First-principles data

CsKAuP (P21/m), at 1 GPa / TASK / computed lowest direct bandgap: 1.505 eV
Tl2SnZn2Te4 (C2/m) / HISS+SOC / computed lowest direct bandgap: 1.278 eV
wurtzite-derived ZnSiN2, +0.5% equibiaxial strain in (001) / HISS / computed lowest direct bandgap: 6.057 eV
Y2Br4ICl (No. 8) / HSE06+D3 / computed lowest direct bandgap: 4.731 eV
1T-HfSe2 (P-3m1), +1% uniaxial strain along [0001] / r2SCAN+D3(BJ) / computed lowest direct bandgap: 1.787 eV; vs lab value: unstrained HfSe2 (1T, P-3m1): smallest direct gap = 2.02 eV (reflectivity)
GeSi2 (P-3m1), -3% biaxial strain in the (0001) plane / HSE12 / computed lowest direct bandgap: 2.491 eV
SrHfO3 (Imma), on the lattice of SrPtO3 / LDA / computed lowest direct bandgap: 3.883 eV; vs lab value: SrHfO3 (Pnma): band gap = 6.1 eV (film, spectroscopic ellipsometry)
AgLi2LaP2 (No. 164), ε = +3% along [0001], all other strain components zero / GW (G0W0 from r2SCAN) / computed lowest direct bandgap: 0.735 eV